First-principles data

monoclinic YAuS₂ (C2/m, monoclinic), constrained to the YAuSe₂ lattice by evGW0@PBEsol → computed energy gap 3.19 eV
cubic ZrPtNi₄ (F4̄3m, cubic), under an applied pressure of 2.5 GPa by MACE-MPA-0 (machine-learned potential) → lowest Γ-point phonon frequency excluding acoustic modes (imaginary reported as negative) 105.3 cm^-1
monoclinic LiCuGa₂Se₂S₂ (C2, monoclinic), +1.2% (010) biaxial strain by DFT-r2SCAN → average volume per atom 20.9 Å3/atom
trigonal ordered GaSb₀.₇₅As₀.₂₅ (P3m1, trigonal) by N12 → computed energy gap 0.00 eV [experiment: GaSb0.75As0.25 (alloy, F-43m): band gap 0.68 eV (polycrystal, 300 K, optical)]
GeSi6C7 (R3m), on the lattice of SnSi6C7 by DFT-HSE06 → computed min. direct gap 4.073 eV
tetragonal Zr₈CoNi₃ (P422, tetragonal) by PET-OMat-S (machine-learned potential) → formation energy from the elements -0.31 eV/atom
hexagonal La₃ZnAl₃Si₂ (P6̄2m, hexagonal) by PET-OMat-S (machine-learned potential) → elastic tensor component C44 56.44 GPa, ν (Hill average) 0.282, polycrystalline longitudinal sound velocity 4.731 km s⁻¹, transverse sound velocity vt of the polycrystalline aggregate 2.608 km s⁻¹, ΘD (elastic) 306.4 K
tetradymite-type Sb₂SeTe₂ (R3̄m, rhombohedral) by DFT (LDA) (remark: without LO-TO splitting) → top zone-centre optical mode 180 cm^-1 [experiment: highest zone-centre phonon 168 cm⁻¹ (rhombohedral tetradymite-type, 300 K, polarised micro-Raman)]
stannite Cu₂ZnGeTe₄ by HISS → computed min. direct gap 0.942 eV
B31 NiSi, +2.25% strain applied along the [010] axis by SOGGA → average volume per atom 11.7 Å3/atom [experiment: unstrained NiSi (Pnma): volume 12.09 Å³/atom (diffraction)]
tetragonal TaHfWMo (P4mm, tetragonal), constrained to the TaNbWMo lattice by r2SCAN+SOC → computed energy gap 0.00 eV
monoclinic Nb₂VMo (C2, monoclinic) by SOGGA → mean density of states in a window of roughly ±0.4 eV centred on EF 1.087 states/eV per atom, ΔH_mix relative to V₃Mo (Immm) and Nb₃Mo (Immm) 35.15 meV/atom
cubic Mn₂CoSn (F4̄3m, cubic) by DFT-PBEsol (remark: doubtful) → mean density of states in a window of roughly ±0.2 eV centred on EF 1.067 states/eV per atom, avg. Fermi velocity vF 1.026 10⁵ m/s, near-EF spin polarization 85.73 %, highest spin moment of any atom 2.970 μ_B
tetragonal CHN by vdW-DF-C09 → average volume per atom 11.8 Å3/atom
Zr2TiS2Se4 (P3m1) by HISS → computed energy gap 0.98 eV
monoclinic ordered Al₀.₅In₁.₅SiS (C2, monoclinic) by DFT-PBEsol → formation energy from the elements -0.20 eV/atom
tetragonal YLaRu₂Sn₂ (P4mm, tetragonal) by DFT-r2SCAN → out-of-plane (c-axis) ρλ product 32.26 10⁻¹⁶ Ω m²
cubic MgZrNi₂ (Fm3̄m, cubic) by EV93 → mean density of states in a window of roughly ±0.2 eV centred on EF 0.745 states/eV per atom, avg. Fermi velocity vF 4.429 10⁵ m/s
LaHgSi (I41md) by DFT-PBEsol → lowest Γ-point phonon frequency excluding acoustic modes (imaginary reported as negative) 23.60 cm^-1
PtAg2 (I4/mmm) by HSE12+SOC → computed energy gap 0.00 eV
monoclinic ordered ZnS₀.₂₅Se₀.₇₅ (Cm, monoclinic) by MACE-MPA-0 (machine-learned potential) → formation energy from the elements -0.74 eV/atom
monoclinic CuNbO₃ (C2/m, monoclinic), -1% (001) biaxial strain by MACE-MPA-0+D3(BJ) (machine-learned potential) → strain energy Es 0.922 meV/atom, average in-plane stress (σxx + σyy)/2 (tensile > 0) -1.106 GPa
tetragonal Ba₂In₂O₅ (P4/mmm, tetragonal) by SevenNet-l3i5 (machine-learned potential) → elastic tensor component C44 34.08 GPa, ν (Hill average) 0.373
Ta5W (P-3m1), at 8 GPa by DFT-HSE06 → computed energy gap 0.00 eV
PbHg2ZnTe3S (Pmm2) by DFT-r2SCAN → reciprocal of the direction-averaged inverse hole effective mass 1.111 m_e, highest zone-center phonon frequency of the computed cell 207.9 cm^-1, ΔH_mix relative to PbHg₂ZnTe₄ (Pmm2) and PbHg₂ZnS₄ (Pmm2) 13.86 meV/atom
wurtzite InP (P63mc), -2.4% biaxial strain in the (11-20) plane by DFT-PBEsol → strain energy Es 11.71 meV/atom, average in-plane stress (σxx + σyy)/2 (tensile > 0) -2.971 GPa
Pb4Sn2S2Te3Se (C2) by HSE12 (remark: doubtful) → effective mass of electrons 0.16 m_e
tetragonal YScIn₂N₄ (P4mm, tetragonal), -2% strain applied along the [001] axis by DFT-PBEsol → average volume per atom 12.6 Å3/atom
rhombohedral TaNbV₃Al (R3m, rhombohedral) by DFT-HSE06 → average volume per atom 15.0 Å3/atom
monoclinic InGa₂Te₂Se (Cm, monoclinic), -1.5% (001) biaxial strain by r2SCAN+D3(BJ) → unit cell dimension a 17.18 Å, lattice parameter b 4.009 Å, cell parameter along the c axis 11.19 Å, theoretical density 5.388 g/cc, mean nearest-neighbour distance 2.558 Å, d_min(Se–first shell) 2.459 Å
trigonal Sn₂ZrS₂Se₄ (P3̄m1, trigonal) by DFT (LDA) (remark: doubtful: it includes the strain energy of another functional's geometry) → formation energy from the elements -0.77 eV/atom
orthorhombic GaAl₃N₃P (Amm2, orthorhombic) by HISS → bulk elastic modulus 169 GPa